First-principles data

We ran RPBE on ordered In0.5Ga0.5N in #31 (-2% axial strain in the [010] direction) and found that its theoretical direct gap Eg,dir is 0.549 eV. In the lab, In0.5Ga0.5N (alloy, wurtzite, P63mc) shows a band gap of 1.75 eV (film, 295 K, optical absorption).
We ran PBEsol on Cl2CuK in #123 (remark: doubtful: the gap is so narrow that the bands may be crossed or inverted) and found that its theoretical direct gap Eg,dir is 0.741 eV.
We ran PBE on ordered In0.5Ga0.5As in #8 (+2.4% axial strain in the [010] direction) (remark: doubtful: the gap is so narrow that the bands may be crossed or inverted) and found that its theoretical direct gap Eg,dir is 0.069 eV. When unstrained In0.5Ga0.5As (alloy, F-43m) is measured, the band gap is 0.81 eV.
When ordered Ga0.5Al0.5P0.5Sb0.5 in #25 is calculated with HSE06 (remark: doubtful: the step to a band edge, which was taken from another method's bands, may not hold here), the theoretical direct gap Eg,dir is 1.089 eV.
When a sheet of SnGeS4 (+2% uniaxial strain in its plane, at right angles to a shortest lattice vector) is calculated with HSEsol, the theoretical direct gap Eg,dir is 1.989 eV.
When BaO6PbTi2 in #225 is calculated with PBE, the theoretical direct gap Eg,dir is 1.948 eV.
We ran HSE06@PBE on GeMgO4Sn2 in #8 and found that its theoretical direct gap Eg,dir is 3.047 eV.
We ran r²SCAN on KO6ScSn2 in #38 and found that its theoretical direct gap Eg,dir is 2.299 eV.
We ran TPSS on KLaO6Ti2 in #123 and found that its theoretical direct gap Eg,dir is 2.147 eV.
When GeSnO3 in Amm2 is calculated with HSEsol, the theoretical direct gap Eg,dir is 3.463 eV.
When K4O4Pb in #2 is calculated with HSE06@PBE, the theoretical direct gap Eg,dir is 3.285 eV.
We ran GW (G₀W₀@PBEsol) on SrTiO3 (strontium titanate) in #38 ((010)-plane biaxial strain: -2%) and found that its theoretical direct gap Eg,dir is 4.042 eV. When unstrained SrTiO3 (cubic perovskite) is measured, the smallest direct gap is 3.75 eV (298 K, Gamma-Gamma).
We ran PBE on ordered W0.5Mo0.5Se0.5Te1.5 in #156 and found that its theoretical direct gap Eg,dir is 0.687 eV.
When ordered In0.5Al0.5N in #160 is calculated with rev-vdW-DF2, the theoretical direct gap Eg,dir is 0.474 eV. Experimentally, In0.5Al0.5N (alloy, wurtzite, P63mc) has an optical gap of 2.56 eV (film, sputtered on sapphire, degenerate n-type 10^20-10^21 cm-3, Burstein-Moss shifted).
We ran r²SCAN on a sheet of W2MoS6 (+4.8% uniaxial strain along a shortest lattice vector) and found that its theoretical direct gap Eg,dir is 1.732 eV.
We ran HSE06@PBE on ordered Sn0.5Ge2.5N4 in #166 (+2% axial strain in the [1-100] direction) and found that its theoretical direct gap Eg,dir is 2.010 eV.